First-principles data

DFT-LDA predicts that Fe2NbZrP2 (space group Pmn21) has an average volume per atom of 13 A^3/atom.

BEEF-vdW gives Al2AuPd (space group Pmn21) an average volume per atom of 17 A^3/atom.

r2SCAN meta-GGA predicts that Ni4Cu4Zn (space group I4/mmm) has an average volume per atom of 11 A^3/atom.

PET-OMat-S (machine-learned potential) gives ZnSc2N (space group Cmcm) an average volume per atom of 15 A^3/atom.

r2SCAN meta-GGA gives CuI2Br (space group P21/m) an average volume per atom of 33 A^3/atom.

r2SCAN meta-GGA gives Cu2MgSiSTe3 (space group Cm) an average volume per atom of 25 A^3/atom.

EAM (force field) gives gamma′-Co3Ta an average volume per atom of 12 A^3/atom. As measured, it has a volume of 12.36 Å³/atom (diffraction).

HSE06 hybrid DFT predicts that Pb2SrCs2Se4 (space group C2/m) has an average volume per atom of 38 A^3/atom.

r2SCAN meta-GGA gives HgCu2GeSSe3 (space group Cm) an average volume per atom of 22 A^3/atom.

rVV10 predicts that TaW2ReSe8 (space group Pmm2) has an average volume per atom of 21 A^3/atom.

MACE-MPA-0 (machine-learned potential) predicts that HgZn2O3 (space group C2/m) has an average volume per atom of 13 A^3/atom.

PET-OMat-S (machine-learned potential) gives FeHf4 (space group I4/m) an average volume per atom of 20 A^3/atom.

r2SCAN meta-GGA predicts that Ag3In (space group I4/mmm) has an average volume per atom of 18 A^3/atom. When Ag3In (Pm-3m) is measured, the volume is 17.79 Å³/atom (diffraction).

rev-vdW-DF2 gives TaPtTe5 (space group Cmcm) an average volume per atom of 28 A^3/atom.

PET-MAD-S 1.6 (machine-learned potential) gives SnPd2 (space group Pnma) an average volume per atom of 17 A^3/atom.

BEEF-vdW predicts that La3Sc3As2S (space group Cm) has an average volume per atom of 26 A^3/atom.

EAM (force field) predicts that Au4Ni5 (space group I4/mmm) has an average volume per atom of 14 A^3/atom.

PET-OMat-S+D3(BJ) (machine-learned potential) predicts that Ga2InS2Se (space group Cm) has an average volume per atom of 25 A^3/atom.

DFT (PBEsol) predicts that Sr5CaO6 (space group C2/m) has an average volume per atom of 16 A^3/atom.

HSE06 hybrid DFT gives Mg2WPd9 (space group P4/mmm) an average volume per atom of 15 A^3/atom.

DFT-LDA predicts that Li2KSb (space group Pmmn) has an average volume per atom of 25 A^3/atom.

DFT (PBEsol) predicts that Ni2Pd13 (space group P-1) has an average volume per atom of 14 A^3/atom.

DFT (PBEsol) predicts that Sn2Pb2SeTe3 (space group R-3m) has an average volume per atom of 31 A^3/atom.

EAM (force field) gives Mo (space group Im-3m) an average volume per atom of 16 A^3/atom. In the lab, it shows a volume of 15.57 Å³/atom (diffraction).

r²SCAN+D3(BJ) gives OsHBr6 (space group C2/m) an average volume per atom of 27 A^3/atom.

DFT (PBEsol) gives Cu2GeSeTe2 (space group Cm) an average volume per atom of 24 A^3/atom.

DFT (PBEsol) gives Al4CuAg2 (space group Cm) an average volume per atom of 15 A^3/atom.

r2SCAN meta-GGA predicts that InScLa (space group P4/nmm) has an average volume per atom of 30 A^3/atom.

SevenNet-0 (machine-learned potential) predicts that Au5Ni4 (space group I4/mmm) (remark: doubtful: it relaxed to a cell whose proportions differ from the given one's by over 8%) has an average volume per atom of 15 A^3/atom.

PET-OMAD-S (machine-learned potential) gives AuMgBa (space group P-62m) an average volume per atom of 28 A^3/atom.

SevenNet-l3i5 (machine-learned potential) predicts that InTi5 (space group Amm2) has an average volume per atom of 18 A^3/atom.

PET-OMAD-S (machine-learned potential) predicts that Pd4Ru4SbAs3 (space group P-43m) has an average volume per atom of 16 A^3/atom.